[HSE06 hybrid DFT] Ir3W, (100)-oriented film, ~9 Å slab cut parallel to {0001} of the hexagonal parent structure, with Ni occupying the outermost Ir sites: WF = 4.86 eV
[PET-OMat-S (machine-learned potential)] Hf5N2Zr2 in C2/m: K0 = 130 GPa
[r2SCAN meta-GGA] FePtTi2 in P4/mmm, (110) facet, film thickness 8.1 Å: WF = 4.31 eV
[HSE06 hybrid DFT] Ba2Bi2Zn in Ibam: enthalpy of formation = -0.91 eV per atom
[HSEsol] Cl6CsI in R-3m, (11-20) facet, film thickness 5.0 Å: electron affinity (EA) = 4.71 eV
[r2SCAN meta-GGA] GaMn2Zn5 in Pbam, In incorporated on the Ga sublattice (In_Ga), 1-in-4 replacement: electronic density of states near the Fermi level (within about 0.4 eV) = 0.388 states/eV per atom, electron spin polarization in an energy window around EF = -35.22 %, total spin magnetic moment of the cell = 25.31 Bohr magnetons, maximum atom-resolved spin moment = 3.578 Bohr magnetons
[rVV10] 2H-NbSe2, Te incorporated on the Nb sublattice (Te_Nb), 1-in-8 replacement: electronic density of states near the Fermi level (within about 0.4 eV) = 0.639 states/eV per atom
[HSE06 hybrid DFT] CuAu-I-type MnPt: maximum atom-resolved spin moment = 4.258 Bohr magnetons; vs experiment: ordered moment 4.3 μB (for Mn, neutron diffraction)
[HSEsol] Cl4Cs2O2Pu in C2/m, (001) facet, film thickness 11.8 Å: maximum atom-resolved spin moment = 1.679 Bohr magnetons
[PET-OMAD-S (machine-learned potential)] AlB2-type B2Mg, Na incorporated on the Mg sublattice (Na_Mg), 1-in-8 replacement: ΔE_sub = 1.75 eV
[HSE03] Cu2S4SiSr in I-42m, (100) facet, film thickness 6.1 Å: IP = 5.59 eV
[vdW-DF-cx] HfRuSi in Pnma, (010) facet, film thickness 8.1 Å: electronic density of states near the Fermi level (within about 0.2 eV) = 0.747 states/eV per atom
[HSE06 hybrid DFT] B4Mn, (010)-oriented film, approximately 11 Å thick, with C on the outermost B sites (remark: doubtful): electronic density of states near the Fermi level (within about 0.2 eV) = 0.113 states/eV per atom
[HSE06 hybrid DFT] AlLaO6W in P312, (11-20) facet, film thickness 7.6 Å: calculated energy band gap = 4.34 eV
[DFT (PBEsol)] LiCoC4O4 in P-43m, B substituting for C, 6.25% B: total spin magnetic moment of the cell = 1.001 Bohr magnetons, maximum atom-resolved spin moment = 0.406 Bohr magnetons
[r²SCAN+D3(BJ)-ATM] Cu2I4Zn in I-42m, Cd incorporated on the Cu sublattice (Cd_Cu), 1-in-10 replacement: ΔE_sub = 0.84 eV
[HSEsol] Ag2AlPd2 in I4/mmm, (110) facet, film thickness 8.2 Å: WF = 4.53 eV
[HSE06 hybrid DFT] Nb2Ta5 in I4/mmm: calculated energy band gap = 0.00 eV
[HSE06 hybrid DFT] Pd4RhY5 in P4/mmm, (110) facet, film thickness 7.3 Å: calculated energy band gap = 0.00 eV
[r2SCAN meta-GGA] AsCuSSi in R3m, (11-20) facet, film thickness 3.8 Å: surface formation energy = 0.52 J/m^2
[HSE06 hybrid DFT] Zr2PbC in P63/mmc, (11-20) surface, 8.4 Å film: WF = 3.47 eV
[HSE06 hybrid DFT] Cd4S3Te in Cm, (010) surface, 6.4 Å film: electron affinity (EA) = 3.63 eV
[r2SCAN meta-GGA] Ag2Ca2CuNi7 in Pm: average nearest-neighbor distance around Cu (CN = 6) = 2.476 angstrom, average nearest-neighbor distance around Ni (CN = 6) = 2.450 angstrom
[Stillinger-Weber (force field)] CdZn4Se3Te2 in Imm2 (remark: without LO-TO splitting): top zone-centre optical mode = 320 cm^-1
[r2SCAN meta-GGA] rock-salt LaN in Fm-3m: V/N = 18.6 Å³ per atom; vs experiment: volume 18.30 Å³/atom (diffraction)
[rVV10] Bi5S4SbTe5 in P1, neutral Bi-on-Te antisite defect (Bi_Te) (next to 2 Bi and 1 Sb), supercell size: 30 atoms: avg. 1NN radial relaxation around the defect (+ outward, − inward) = -0.028 angstrom, maximum displacement of a host atom from its unrelaxed position = 0.262 angstrom
[HSE06 hybrid DFT] Zr3CoNi2Al3 in P-62m, (10-10) surface, 17.6 Å film: electronic density of states near the Fermi level (within about 0.2 eV) = 0.523 states/eV per atom
[MS-PBEl] In2Ga6As3Sb5 in Fmm2, neutral Ga-on-In antisite, 32-atom cell, from the pure elements (remark: doubtful: it includes the strain energy of another functional's geometry): formation enthalpy = -0.15 eV
[TM] vacancy-ordered double perovskite Cl6K2Ti in Fm-3m, (111) facet, film thickness 11.2 Å: IP = 6.85 eV
[r2SCAN meta-GGA] Zr2Ta2MoC5 in Imm2, (010) surface, 9.0 Å film: electronic density of states near the Fermi level (within about 0.2 eV) = 0.310 states/eV per atom
[DFT-LDA] Ti2TaIr in P4/mmm, (110) surface, 8.7 Å film: electronic density of states near the Fermi level (within about 0.2 eV) = 0.999 states/eV per atom
[r2SCAN meta-GGA] Al3CoRhRu in P3m1: cell parameter a = 4.145 angstrom, c-axis lattice parameter = 5.084 angstrom, mass density = 7.548 g cm⁻³, average nearest-neighbour interatomic distance = 2.506 angstrom, minimum nearest-neighbour distance = 2.493 angstrom